First-principles data

NiAl (R-3m), -0.8% biaxial strain in the (0001) plane by EAM (force field) → lowest ω_opt(Γ) (< 0 if imaginary) 195.7 cm^-1
Cd2Au (I4/mcm) by MACE-MPA-0 (machine-learned potential) → lowest ω_opt(Γ) (< 0 if imaginary) 37.43 cm^-1
LaHfNO2 (Pmma) by DFT-PBEsol → lowest ω_opt(Γ) (< 0 if imaginary) -230.3 cm^-1
ordered W0.5Mo0.5O2 (P-6m2), -1% uniaxial deformation along [1-100] by DFT (LDA) → lowest ω_opt(Γ) (< 0 if imaginary) 33.02 cm^-1
KTlH4N2 (Pm) by PET-OMat-S (machine-learned potential) → lowest ω_opt(Γ) (< 0 if imaginary) -189.1 cm^-1
HfV (P-6m2) by DFT-PBE → lowest ω_opt(Γ) (< 0 if imaginary) 62.63 cm^-1
AgCoAl2 (R3m) by EAM (force field) → lowest ω_opt(Γ) (< 0 if imaginary) 79.82 cm^-1
V2CSi (R-3m) by PET-OMAD-S (machine-learned potential) → lowest ω_opt(Γ) (< 0 if imaginary) 159.2 cm^-1
TaNbRu2 (P4/mmm) by PET-OMAD-S (machine-learned potential) → lowest ω_opt(Γ) (< 0 if imaginary) 111.7 cm^-1
CdHg2Se3 (P3m1) by DFT-r2SCAN → lowest ω_opt(Γ) (< 0 if imaginary) 16.92 cm^-1
Sc8InGaAl2N12 (P-1), biaxially strained by -3% in the (001) plane by DFT-PBE → lowest ω_opt(Γ) (< 0 if imaginary) 131.4 cm^-1
cubic perovskite CsGeCl3 by CHGNet 0.3.0 (machine-learned potential) → lowest ω_opt(Γ) (< 0 if imaginary) -126.3 cm^-1
ordered Mg0.5Zn0.5Se (P-4m2), biaxially strained by +0.5% in the (100) plane by DFT-PBE → lowest ω_opt(Γ) (< 0 if imaginary) 71.95 cm^-1
Ga2AlPAs2 (P3m1), +1.5% equibiaxial strain in (11-20), other strain components zero by DFT-r2SCAN → lowest ω_opt(Γ) (< 0 if imaginary) 61.88 cm^-1
Sr2HfPbO6 (I4/m) by SevenNet-l3i5 (machine-learned potential) → lowest ω_opt(Γ) (< 0 if imaginary) -103.9 cm^-1
A15 Nb3Sb, biaxially strained by -2.4% in the (001) plane by DFT (LDA) → lowest ω_opt(Γ) (< 0 if imaginary) 114.5 cm^-1
Li2NbBiO6 (R-3) by SevenNet-0 (machine-learned potential) → lowest ω_opt(Γ) (< 0 if imaginary) 79.61 cm^-1
Mg3Sb2P4 (P-43m), +2.4% biaxial strain in the (001) plane by MACE-MPA-0 (machine-learned potential) → lowest ω_opt(Γ) (< 0 if imaginary) 88.94 cm^-1
β-Si3N4, biaxially strained by -0.8% in the (0001) plane by DFT-PBEsol → lowest ω_opt(Γ) (< 0 if imaginary) 168.4 cm^-1, average ε∞ 4.292; vs experimental value: unstrained Si3N4 (P63/m): electronic permittivity 4
Zn3SSe2 (I-4m2), -1% uniaxial deformation along [001] by MACE-MPA-0 (machine-learned potential) → lowest ω_opt(Γ) (< 0 if imaginary) 65.15 cm^-1
GeSi7 (Amm2), +1% uniaxial strain along [001] by GFN1-xTB (tight binding) → lowest ω_opt(Γ) (< 0 if imaginary) 77.24 cm^-1
K2CaC2O6 (R-3m), biaxially strained by -1.5% in the (0001) plane by DFT-PBE → lowest ω_opt(Γ) (< 0 if imaginary) 57.11 cm^-1, average ε∞ 2.525, zero-frequency electronic refractive index (directional average) 1.589, birefringence Δn (ne − no) -0.171; vs experimental value: unstrained K2CaC2O6 (R-3m): refractive index 1.453 (at 589 nm, along c)
TiSnS4, atomically thin sheet, -3% equibiaxial in-plane strain by DFT-PBE → lowest ω_opt(Γ) (< 0 if imaginary) -125.9 cm^-1
Ca2TiNbO6 (P4/mmm) by DFT-PBEsol → lowest ω_opt(Γ) (< 0 if imaginary) -28.22 cm^-1
GaLuO3 (R32) by MACE-MPA-0+D3(BJ) (machine-learned potential) → lowest ω_opt(Γ) (< 0 if imaginary) 123.7 cm^-1
MnBi2Te4, atomically thin sheet by DFT-r2SCAN → lowest ω_opt(Γ) (< 0 if imaginary) 24.99 cm^-1
RuCoNiSi6 (I4mm) by PET-OMat-S (machine-learned potential) → lowest ω_opt(Γ) (< 0 if imaginary) 117.2 cm^-1
GaN, -1.5% uniaxial deformation along [0001] by PBE+D3(BJ) → lowest ω_opt(Γ) (< 0 if imaginary) 137.6 cm^-1, average ε∞ 5.799, zero-frequency electronic refractive index (directional average) 2.408; vs experimental value: unstrained GaN (hexagonal, P63mc): electronic permittivity 5.35 (298 K); unstrained GaN (wurtzite, P63mc): refractive index 2.5
ordered AlAs0.5Sb0.5 (R3m), biaxially strained by -1.5% in the (0001) plane by PBE+D3(BJ) → lowest ω_opt(Γ) (< 0 if imaginary) 57.28 cm^-1
Hf2ZrGe2O10 (R3m) by PET-OMat-S (machine-learned potential) → lowest ω_opt(Γ) (< 0 if imaginary) -55.01 cm^-1
NbAs (I41md) by DFT-PBEsol → lowest ω_opt(Γ) (< 0 if imaginary) 144.5 cm^-1
TiSi2O6 (C2), biaxially strained by +1% in the (100) plane by DFT-PBEsol → lowest ω_opt(Γ) (< 0 if imaginary) 74.44 cm^-1, average ε∞ 2.857, zero-frequency electronic refractive index (directional average) 1.690